{"formula": "Pt2AuZn", "sg": "Pmm2, no. 25", "xc": "PBEsol", "Poisson's ratio (Voigt–Reuss–Hill average)": 0.399, "speed of sound (longitudinal, polycrystalline) [km s⁻¹]": 3.869, "isotropic aggregate VS [km s⁻¹]": 1.588, "Debye temperature ΘD from the average sound velocity [K]": 216.3}
{"formula": "TaNbW2", "sg": "Imm2", "xc": "PBEsol", "Poisson's ratio (Voigt–Reuss–Hill average)": 0.337, "speed of sound (longitudinal, polycrystalline) [km s⁻¹]": 4.841, "isotropic aggregate VS [km s⁻¹]": 2.403, "Debye temperature ΘD from the average sound velocity [K]": 315.2}
{"formula": "Ca6Ge2O", "sg": "Fm-3m, no. 225", "xc": "PBEsol", "Poisson's ratio (Voigt–Reuss–Hill average)": 0.160, "speed of sound (longitudinal, polycrystalline) [km s⁻¹]": 5.623, "isotropic aggregate VS [km s⁻¹]": 3.579, "Debye temperature ΘD from the average sound velocity [K]": 407.0}
{"formula": "ZnSiO3", "sg": "Pm-3m, no. 221", "xc": "LDA", "Poisson's ratio (Voigt–Reuss–Hill average)": 0.301, "speed of sound (longitudinal, polycrystalline) [km s⁻¹]": 8.831, "isotropic aggregate VS [km s⁻¹]": 4.707, "Debye temperature ΘD from the average sound velocity [K]": 768.7}
{"formula": "Ti2Fe3S4", "sg": "Cm, no. 8", "xc": "PBEsol", "Poisson's ratio (Voigt–Reuss–Hill average)": 0.258, "speed of sound (longitudinal, polycrystalline) [km s⁻¹]": 5.916, "isotropic aggregate VS [km s⁻¹]": 3.377, "Debye temperature ΘD from the average sound velocity [K]": 464.0}
{"formula": "MgY3O", "sg": "Pm-3m, no. 221", "xc": "HSE06", "Poisson's ratio (Voigt–Reuss–Hill average)": 0.211, "speed of sound (longitudinal, polycrystalline) [km s⁻¹]": 5.629, "isotropic aggregate VS [km s⁻¹]": 3.407, "Debye temperature ΘD from the average sound velocity [K]": 396.7}
{"formula": "cubic BaSnO3", "sg": "Pm-3m, no. 221", "xc": "PBEsol", "Poisson's ratio (Voigt–Reuss–Hill average)": 0.237, "speed of sound (longitudinal, polycrystalline) [km s⁻¹]": 6.232, "isotropic aggregate VS [km s⁻¹]": 3.659, "Debye temperature ΘD from the average sound velocity [K]": 500.6, "expt.": "Poisson's ratio = 0.22 (cubic, ceramic), longitudinal speed of sound = 6.37 km/s (at 95% of full density, at room temperature, by ultrasonic pulse-echo, on a polycrystal), transverse speed of sound = 3814 m/s (ceramic, 95% dense, ultrasonic pulse-echo), Debye temperature = 522 K (ceramic, from elastic constants, 95% dense, ultrasonic pulse-echo)"}
{"formula": "MgMn2NAs", "sg": "Cmcm, no. 63", "xc": "r2SCAN", "Poisson's ratio (Voigt–Reuss–Hill average)": 0.301, "speed of sound (longitudinal, polycrystalline) [km s⁻¹]": 6.667, "isotropic aggregate VS [km s⁻¹]": 3.560, "Debye temperature ΘD from the average sound velocity [K]": 515.8}
{"formula": "ScAu4Sn", "sg": "F-43m", "xc": "PET-MAD-S 1.6 (machine-learned potential)", "Poisson's ratio (Voigt–Reuss–Hill average)": 0.435}
{"formula": "V6RuPd", "sg": "Pm-3", "xc": "PBEsol", "Poisson's ratio (Voigt–Reuss–Hill average)": 0.303, "speed of sound (longitudinal, polycrystalline) [km s⁻¹]": 6.778, "isotropic aggregate VS [km s⁻¹]": 3.604, "Debye temperature ΘD from the average sound velocity [K]": 506.8}
{"formula": "PdAuAgIn", "sg": "Pmmm, no. 47", "xc": "PBEsol", "Poisson's ratio (Voigt–Reuss–Hill average)": 0.390, "speed of sound (longitudinal, polycrystalline) [km s⁻¹]": 3.798, "isotropic aggregate VS [km s⁻¹]": 1.613, "Debye temperature ΘD from the average sound velocity [K]": 211.3}
{"formula": "SrZrRhAl", "sg": "F-43m, no. 216", "xc": "PBEsol", "Poisson's ratio (Voigt–Reuss–Hill average)": 0.405, "speed of sound (longitudinal, polycrystalline) [km s⁻¹]": 4.331, "isotropic aggregate VS [km s⁻¹]": 1.730, "Debye temperature ΘD from the average sound velocity [K]": 218.4}
{"formula": "BaTiF6", "sg": "Fm-3m, no. 225", "xc": "vdW-DF-cx", "Poisson's ratio (Voigt–Reuss–Hill average)": 0.357}
{"formula": "K2HfTeO6", "sg": "Fm-3m, no. 225", "xc": "PBEsol", "Poisson's ratio (Voigt–Reuss–Hill average)": 0.220, "speed of sound (longitudinal, polycrystalline) [km s⁻¹]": 7.172, "isotropic aggregate VS [km s⁻¹]": 4.295, "Debye temperature ΘD from the average sound velocity [K]": 604.3}
{"formula": "MgCu4Tl", "sg": "F-43m", "xc": "SG4", "Poisson's ratio (Voigt–Reuss–Hill average)": 0.367, "speed of sound (longitudinal, polycrystalline) [km s⁻¹]": 4.022, "isotropic aggregate VS [km s⁻¹]": 1.841, "Debye temperature ΘD from the average sound velocity [K]": 254.0}
{"formula": "TaIrSn", "sg": "F-43m, no. 216", "xc": "PBEsol", "Poisson's ratio (Voigt–Reuss–Hill average)": 0.323, "speed of sound (longitudinal, polycrystalline) [km s⁻¹]": 4.688, "isotropic aggregate VS [km s⁻¹]": 2.399, "Debye temperature ΘD from the average sound velocity [K]": 297.3, "hole effective mass (harmonic mean over directions) [m₀]": 0.690}